Computed values

LDA gives monoclinic ordered Hf0.5Zr0.5O2 in P21/c (under +3.38% shear between [001] and [010]) (remark: doubtful) an average electron effective mass of 0.73 m₀.
PBE+U gives Gd2Fe12Si7 in P-6 a formation energy of -0.40 eV/atom.
rev-vdW-DF2 gives trigonal C6Ta4VW in P3m1 (under biaxial strain of -1.2% in the (0001) plane) a DOS within ~0.4 eV of E_F of 0.365 states/eV per atom, a strain energy of 6.255 meV per atom and an average in-plane normal stress (+ tensile, − compressive) of -7.879 GPa.
MACE-MPA-0 (machine-learned potential) gives monoclinic CdMgO8Zn6 in Cm (under biaxial strain of -0.5% in the (001) plane) a volume of 12.8 Å³ per atom.
GGA-PBEsol gives orthorhombic Fe2Pd in Immm a DOS within ~0.2 eV of E_F of 0.930 states/eV per atom, a mean Fermi speed of 3.239 10⁵ m/s, a degree of spin polarisation around E_F of -68.98 % and a largest local spin magnetic moment μ_spin of 2.735 Bohr magnetons.
LDA gives hexagonal MoS4V in P-6m2 (under biaxial strain of +0.5% in the (0001) plane) a net magnetization of 0.00 Bohr magnetons per atom.
AM05 gives Ruddlesden–Popper O7Ru2Sr3 in I4/mmm a DOS within ~0.4 eV of E_F of 0.534 states/eV per atom, a degree of spin polarisation around E_F of -9.23 % and a largest local spin magnetic moment μ_spin of 0.765 Bohr magnetons.
MS2 gives LaCr2B6 in Immm (on the lattice of ThCr2B6) a DOS within ~0.2 eV of E_F of 0.435 states/eV per atom.
GGA-PBE gives Mn2AuGa in P4/mmm a formation energy of -0.05 eV/atom.
GGA-PBE predicts that rhombohedral CGeSiSn in R3m has a DOS within ~0.2 eV of E_F of 0.049 states/eV per atom.
rVV10 gives trigonal Br6ScV in P-31m (uniaxial [1-100] strain of -1%) a volume of 29.3 Å³ per atom.
HSE06 gives monoclinic ordered Hf0.25Zr0.75O2 in Cm a calculated VBM–CBM gap of 6.16 eV.
GGA-PBEsol gives rhombohedral Na2O6SnW in R-3 (+1.5% (0001) biaxial strain, out-of-plane dimension fixed) a strain energy of 4.967 meV per atom and an average in-plane normal stress (+ tensile, − compressive) of 4.733 GPa.
GGA-PBE gives tetragonal AuBS2 in I-42d (lattice fixed to that of AgBS2) a calculated minimum direct band gap of 1.551 eV.
GFN1-xTB (tight binding) predicts that diamond-cubic Sn has a volume of 34.4 Å³ per atom. In the lab, it shows a volume of 34.19 Å³/atom (diffraction).
GGA-PBEsol predicts that hexagonal FeGeMn in P63/mmc (under biaxial strain of -1% in the (0001) plane) has a length of lattice vector a of 4.002 angstrom, a length of lattice vector c of 4.977 angstrom, a density of 8.824 g/cm^3, an average nearest-neighbor distance of 2.370 angstrom, a smallest first-neighbour distance of iron of 2.311 angstrom and a longest Fe bond length in the first coordination shell of 2.624 angstrom. Measurements on unstrained FeGeMn (MnGeNi type, hexagonal, P63/mmc) find a = 4.104, c = 5.223 Å.
PET-OMat-S (machine-learned potential) gives tetragonal CoRu in P4/nmm a formation energy of 0.16 eV/atom.
PET-OMAD-S (machine-learned potential) predicts that hexagonal NbP in P-6m2 has a formation energy of -1.09 eV/atom.
GGA-PBEsol predicts that monoclinic GeO8Si2Sn in Pm (under biaxial strain of +1% in the (001) plane) has a calculated minimum direct band gap of 2.159 eV.
GGA-PBEsol gives tetragonal Ca2MoO6Ti in P4/mmm a formation energy of -2.81 eV/atom.
PW91 gives trigonal S2SeZn3 in P3m1 a calculated minimum direct band gap of 1.408 eV.
GGA-PBE predicts that a sheet of GeSe (lattice fixed to that of GeTe) has an average electron effective mass of 0.14 m₀.
vdW-DF-cx predicts that ZnSnN2 in P-6m2 has a DOS within ~0.2 eV of E_F of 0.274 states/eV per atom.
GW (G0W0@PBE) predicts that anatase TiO2 in I41/amd has a calculated VBM–CBM gap of 3.56 eV. In experiments on it, the band gap is 3.2 eV (anatase, bulk).